DFT results

Within PBEsol, auricupride (AuCu$_{3}$) is found to have a lattice parameter a of 3.714 Å, a density of 12.56 g/cm3 and a mean nearest-neighbour (NN) spacing of 2.626 Å. Measurements on it find a = 3.746 Å (polycrystal, X-ray diffraction).
Within PBEsol, CrMoN2 (R-3m) (remark: not the ground state) is found to have a net spin moment of 0.70 μ_B/atom.
Within PBEsol, NbTaN$_{2}$ (P$\bar{6}$m2, hexagonal) is found to have a calculated energy band gap of 0.00 eV.
Within r2SCAN+D4, AgCu$_{2}$Al$_{3}$ (P2/m, monoclinic) is found to have a calculated energy band gap of 0.00 eV.
Within revPBE, Y$_{3}$BiO$_{4}$Se$_{2}$ (Amm2, orthorhombic) ((010) biaxial strain, ε = +0.5%) is found to have an effective mass of electrons of 0.94 m_0.
Within HSE06, In8PAs7 (Pm) is found to have a calculated minimum vertical band gap of 0.267 eV.
Ru ((10$\bar{1}$0) biaxial strain, ε = +0.75%) was studied in PET-OMAD-S (machine-learned potential), where its E$_{strained}$ − E$_{unstrained}$ equals 3.038 meV atom⁻¹ and its average in-plane stress (tensile positive) equals 4.833 GPa.
A 2D slab of HfTe$_{5}$ was studied in LAK (remark: doubtful: it includes the strain energy of another functional's geometry), where its formation energy from the elements equals -0.35 eV/atom.
SiSn (P6$_{3}$mc, hexagonal) (uniaxial strain ∥ [1$\bar{1}$00]: +2%, transverse dimensions constant) was studied in PET-MAD-S 1.6 (machine-learned potential), where its minimum optical phonon frequency ω$_{min}$ at the Γ point (imaginary modes negative) equals 54.17 cm-1.
Within MACE-MPA-0 (machine-learned potential), C15 LaNi$_{2}$ (Fd$\bar{3}$m, cubic) ((111) biaxial strain, ε = +0.5%) is found to have a minimum optical phonon frequency ω$_{min}$ at the Γ point (imaginary modes negative) of 89.12 cm-1.
Within PBE, Sr3Ru2O7 (I4/mmm) (-2% uniaxial strain along [100]) is found to have a mean density of states in a window of roughly ±0.4 eV centred on E$_{F}$ of 0.427 states/eV per atom, a spin polarization ratio near the Fermi energy of -22.65 %, a maximum local spin moment of 0.981 μ_B and a uniaxial stress (tension positive) of -5.016 GPa.
Within PET-OMat-S (machine-learned potential), rutile VO2 (P42/mnm) (remark: doubtful: it relaxed to a cell whose proportions differ from the given one's by over 8%) is found to have a cell volume per atom of 10.3 Å3/atom. Experiment gives it a volume of 9.77 Å³/atom (diffraction).
InGa$_{4}$As$_{5}$ (R3m, rhombohedral) (+1.6% uniaxial deformation along [1$\bar{1}$00]) was studied in PBE, where its E$_{strained}$ − E$_{unstrained}$ equals 1.688 meV atom⁻¹ and its uniaxial stress (tension positive) equals 1.442 GPa.
GaB$_{3}$N$_{2}$As$_{2}$ (Pmm2, orthorhombic) (P = 2 GPa) was studied in rev-vdW-DF2, where its lattice parameter a equals 3.171 Å, its cell length b equals 6.103 Å, its length of lattice vector c equals 5.500 Å, its density equals 4.367 g/cm3, its mean nearest-neighbour (NN) spacing equals 1.634 Å and its d$_{min}$(Ga–first shell) equals 1.809 Å.
GaAl$_{2}$Sb$_{3}$ (Cc, monoclinic) was studied in MACE-MPA-0 (machine-learned potential), where its cell volume per atom equals 29.9 Å3/atom.
delta′-NbN (P63/mmc) (-1% uniaxial strain along [0001]) was studied in PBE, where its average lateral strain equals 0.211 %.
MgLa$_{2}$O$_{4}$ (I4/mmm, tetragonal) was studied in PBE, where its direction-averaged hole mass m$_{h}$ (harmonic mean) equals 1.864 m_0.
PbGePBr (Pmn2$_{1}$, orthorhombic) ((010) biaxial strain, ε = -2%) was studied in rev-vdW-DF2, where its cell volume per atom equals 25.0 Å3/atom.
InCu$_{3}$O$_{2}$ (R$\bar{3}$m, rhombohedral) (P = 7.5 GPa) was studied in PET-OMat-S (machine-learned potential) (remark: without LO-TO splitting), where its highest phonon wavenumber at q = 0 (without LO–TO splitting) equals 596 cm-1.
Within r2SCAN, Ni6MoSi6 (P6/mmm) (remark: doubtful) is found to have a mean density of states in a window of roughly ±0.4 eV centred on E$_{F}$ of 0.398 states/eV per atom.
Within SevenNet-0 (machine-learned potential), In$_{2}$GaPAs$_{2}$ (Imm2, orthorhombic) is found to have a minimum optical phonon frequency ω$_{min}$ at the Γ point (imaginary modes negative) of 55.47 cm-1.
RuCoNiAl$_{6}$ (P3m1, trigonal) was studied in PBEsol, where its mean density of states in a window of roughly ±0.4 eV centred on E$_{F}$ equals 0.515 states/eV per atom.
Within PET-OMat-S (machine-learned potential), Fe$_{4}$SeTe$_{3}$ (P$\bar{6}$m2, hexagonal) is found to have a cell volume per atom of 18.3 Å3/atom.
Within PBE+U, K$_{6}$TiVO$_{7}$ (Pc, monoclinic) is found to have a formation energy from the elements of -2.34 eV/atom.
Within vdW-DF-C09, TaMnB$_{2}$ (Amm2, orthorhombic) ((010) biaxial strain, ε = +0.75%) is found to have a net spin moment of 0.41 μ_B/atom.
Within PET-MAD-S 1.6 (machine-learned potential), ZnHfO$_{3}$ (R3c, rhombohedral) (strained +1.5% in shear between [11$\bar{2}$0] and [0001]) is found to have an E$_{strained}$ − E$_{unstrained}$ of 0.705 meV atom⁻¹ and a shear stress of 1.266 GPa.
Ge$_{4}$SSe$_{2}$Te (Pm, monoclinic) (+0.5% uniaxial deformation along [010]) was studied in rev-vdW-DF2, where its largest Se–ligand distance in the first coordination shell equals 2.624 Å and its average lateral strain equals -0.198 %.
Within PBEsol, a sheet of GaSe (on the lattice of GaS) is found to have a minimum optical phonon frequency ω$_{min}$ at the Γ point (imaginary modes negative) of 53.45 cm-1.
RuIrCuPt (P4mm) was studied in SevenNet-l3i5 (machine-learned potential), where its incompressibility equals 190 GPa.
Within PBE, Li$_{2}$Al$_{2}$Se$_{3}$Te (C2, monoclinic) is found to have an effective mass of electrons of 0.30 m_0.
Within PBEsol, Cs$_{2}$CrS$_{2}$ (Ibam, orthorhombic) is found to have a cell volume per atom of 31.3 Å3/atom.
Within PBE, Hf$_{2}$TiN$_{3}$ (Immm, orthorhombic) is found to have a mean density of states in a window of roughly ±0.2 eV centred on E$_{F}$ of 0.387 states/eV per atom.